DFT results

trigonal InGa<sub>2</sub>AlSb<sub>4</sub>(11-20) (space group P3m1, No. 156), 11.0 Å slab by HSE06+D3(BJ) -> electron affinity 3.71 eV
monoclinic RbBSe<sub>3</sub> (space group P2<sub>1</sub>/c, No. 14) by DFT (PBEsol) -> V/N 26.3 Å³ per atom; vs observed: volume = 26.77 Å³/atom (diffraction)
ilmenite-type MgSnO<sub>3</sub>(0001) (space group R-3, No. 148), 18.8 Å slab by DFT (PBE) -> ionization potential 6.12 eV
Au2CdHfSn2 (space group R3m), Sb substituting for Sn (10-fold site), 1 in 8 by DFT (PBE) -> D(E) averaged from about 0.4 eV below to about 0.4 eV above E<sub>F</sub> 0.343 states/eV per atom